With DFT-PBEsol, we obtain for Li₂S (space group P6₃/mmc, hexagonal) an incompressibility of 41 GPa. When Li2S (Fm-3m) is measured, the bulk modulus is 41 GPa.

With DFT-PBEsol, we obtain for MnLaSbO₆ (space group P312, trigonal) an incompressibility of 149 GPa.

Calculations on In₂Al₂BaO₇ (space group P6₃/m, hexagonal) (P = 4.5 GPa) with DFT-PBEsol yield an incompressibility of 153 GPa.

With DFT-r2SCAN, we obtain for GaYF₆ (space group Fm3̄m, cubic) an incompressibility of 99 GPa.

With MACE-MPA-0 (machine-learned potential), we obtain for TaHfAlO₆ (space group P4₂nm, tetragonal) an incompressibility of 202 GPa.

With r2SCAN+D3(BJ), we obtain for C₆H₉AlF₃NO (space group P2₁/c, monoclinic) an incompressibility of 13 GPa.

With PET-MAD-S 1.6+D3(BJ) (machine-learned potential), we obtain for RaSnH6 (space group R-3) an incompressibility of 28 GPa.

With MACE-MPA-0 (machine-learned potential), we obtain for Ru2Al2Co (space group R3m) an incompressibility of 175 GPa.

With SevenNet-0+D3(BJ) (machine-learned potential), we obtain for La₂SrS₂F₄ (space group I4/mmm, tetragonal) an incompressibility of 86 GPa.

With PET-OMAD-S (machine-learned potential), we obtain for ordered MgPt₂Al₀.₅Ga₁.₅ (space group C2, monoclinic) an incompressibility of 122 GPa.

Calculations on Ti₂CaO₅ (space group P1̄, triclinic) with rigid-ion Morse (force field) yield an incompressibility of 111 GPa.

With DFT-r2SCAN, we obtain for BaZnCdGa2 (space group Imm2) an incompressibility of 49 GPa.

With SevenNet-0 (machine-learned potential), we obtain for Ga₅NiMg (space group P4/mmm, tetragonal) an incompressibility of 64 GPa.

Calculations on Cs₂TeCl₄Br₂ (space group I4/mmm, tetragonal) with DFT-PBEsol yield an incompressibility of 11 GPa.

Calculations on ZnRu₃Ta₈ (space group P4/mmm, tetragonal) with DFT-PBEsol yield an incompressibility of 236 GPa.

Calculations on Sc₂MgSe₄ (space group I4̄, tetragonal) with DFT-HSE06 yield an incompressibility of 24 GPa.

With DFT-r2SCAN, we obtain for SnBa₂OS₃ (space group Immm, orthorhombic) an incompressibility of 63 GPa.

Calculations on Pd4Ge (space group P4/nbm) with PET-OMAD-S (machine-learned potential) yield an incompressibility of 169 GPa.

Calculations on GaCo₃Mn₂S₈ (space group R3̄m, rhombohedral) with DFT-r2SCAN (remark: not the ground state) yield an incompressibility of 100 GPa.

Calculations on B2 RuV (space group Pm3̄m, cubic) with rev-vdW-DF2 yield an incompressibility of 265 GPa.

With DFT (LDA), we obtain for PdSr₂H₄ (space group I4/mmm, tetragonal) an incompressibility of 49 GPa.

Calculations on AuTi₄Hf₂Sb (space group Pm, monoclinic) with PET-OMat-S (machine-learned potential) yield an incompressibility of 120 GPa.

With PET-OMat-S (machine-learned potential), we obtain for CoMnGe (space group P6̄2m, hexagonal) an incompressibility of 144 GPa.

Calculations on Al₂CdO₄ (space group Imma, orthorhombic) (lattice parameters set to CdFe₂O₄ values) with DFT-HSE06 yield an incompressibility of 125 GPa.